Simulation summary

Compound; Space group; expt.; Theory; Remark; Result
cubic TiCoSr2O6; #225; -; r²SCAN+U; -; "largest atom-resolved magnetic moment 0.96 μB; saturation magnetic polarisation Js 0.00 T; energy by which FM order is favored over the best competing order -3.4 meV per magnetic atom"
tetragonal Mn5Ge3N8; #81; -; r2SCAN meta-GGA; -; "largest atom-resolved magnetic moment 3.70 μB; saturation magnetic polarisation Js 0.19 T; magnitude of the spin polarisation P at the Fermi energy 100 %; energy by which FM order is favored over the best competing order -260.4 meV per magnetic atom"
rhombohedral EuBaCs2Cl6; #146; -; GGA-PBE; -; "largest atom-resolved magnetic moment 6.84 μB; saturation magnetic polarisation Js 0.21 T; energy by which FM order is favored over the best competing order 0.0 meV per magnetic atom"
triclinic Mn2F5; #2; -; r²SCAN+U; -; "largest atom-resolved magnetic moment 4.11 μB; saturation magnetic polarisation Js 0.00 T"
orthorhombic VMnCoO4; #74; -; r²SCAN+U; -; "largest atom-resolved magnetic moment 4.12 μB; saturation magnetic polarisation Js 0.00 T; energy by which FM order is favored over the best competing order -7 meV per magnetic atom"
rhombohedral EuKS2; #166; -; GGA-PBE; -; "largest atom-resolved magnetic moment 6.33 μB; saturation magnetic polarisation Js 0.63 T; magnitude of the spin polarisation P at the Fermi energy 100 %; energy by which FM order is favored over the best competing order 1 meV per magnetic atom"
tetragonal RhMnSb; #129; RhMnSb (C1_b half-Heusler, F-43m): saturation moment per atom = 1.21 μB; r2SCAN meta-GGA; the magnetic order is undecided; "largest atom-resolved magnetic moment 4.12 μB; saturation magnetic polarisation Js 0.00 T; magnitude of the spin polarisation P at the Fermi energy 0.0 %; energy by which FM order is favored over the best competing order 0.0 meV per magnetic atom"
monoclinic CoMnB2; #11; Co0.5Mn0.5B (alloy, Pnma): saturation moment per atom = 0.4245 μB (VSM); GGA-PBE; -; "largest atom-resolved magnetic moment 1.50 μB; saturation magnetic polarisation Js 0.71 T; magnitude of the spin polarisation P at the Fermi energy 59 %; energy by which FM order is favored over the best competing order 19 meV per magnetic atom"